the lutetium gallium aluminum oxide LuGaAl2O6 (P4/mmm) was studied in HISS, where its computed energy band gap equals 0.00 eV.
Within PBEsol, Ni2AuSn4 intermetallic (R-3m) (+3.6% biaxial strain in the (11-20) plane) is found to have an electronic density of states near the Fermi level (within about 0.2 eV) of 0.412 states/eV per atom, a strain energy E_s of 22.83 meV/atom and an avg. in-plane stress (+ = tension) of 4.750 GPa.
SbB3N4 (Cm) was studied in PBEsol, where its cell volume per atom equals 9.8 A^3/atom.
Measurements on C6H15N3O7 (P21) at ambient pressure find a volume of 8.63 Å³/atom (98 K, diffraction). C6H15N3O7 (P21) (at 0.5 GPa) was studied in r²SCAN+D3(BJ), where its cell volume per atom equals 8.1 A^3/atom.